We ran DFT (PBEsol) on CsCl-type CoSi [Pm-3m] (spins alternating (111) planes) and found that its electronic density of states near the Fermi level (within about 0.4 eV) is 0.910 states/eV per atom, its largest local magnetic moment (spin contribution) is 0.000 μB and its relative energy (reference: run with ferromagnetic initial moments) is 11.05 meV per Co atom.
When the Ir-Al-Co-Cu compound IrAlCoCu [P3m1, no. 156] is calculated with SevenNet-l3i5 (machine-learned potential), the Hill shear modulus is 67.10 GPa, the VRH-averaged elastic modulus E is 180.0 GPa, the c11 is 316.3 GPa, the c12 is 167.9 GPa, the c13 is 112.8 GPa and the c33 is 288.9 GPa.
We ran MACE-MPA-0 (machine-learned potential) on In₈Ga₂AsPSb₈ [C222, no. 21] (remark: without LO-TO splitting) and found that its top zone-centre optical mode is 278 cm⁻¹.
When the Ti-Ag-Al compound TiAg₂Al [P4/mmm, no. 123] is calculated with PBEsol+DMFT, the largest lasting magnetic moment of any d shell in the paramagnetic regime is 0.641 μB, the maximum equal-time d-shell moment is 1.774 μB and the ratio of the quasiparticle effective mass to the band mass is 1.562.
We ran DFT (r2SCAN) on the Ca-Al compound CaAl₂ [R3̄m, no. 166] and found that its volume per atom is 24.8 Å³ per atom. Measurements on CaAl2 (Fd-3m) find a volume of 21.49 Å³/atom (diffraction).
We ran PET-OMat-S (machine-learned potential) on the gold tin antimonide AuSnSb [F4̄3m, no. 216] and found that its volume per atom is 26.8 Å³ per atom.
When cubic barium silicide (at 1.5 gigapascals) is calculated with DFT (LDA), the volume per atom is 23.7 Å³ per atom. In the lab, BaSi2 (P-3m1) at ambient pressure shows a volume of 25.20 Å³/atom (diffraction).
We ran hybrid DFT (HSE06) on Fe3Co4Si2 [P-3m1] (remark: doubtful) and found that its volume per atom is 11.4 Å³ per atom.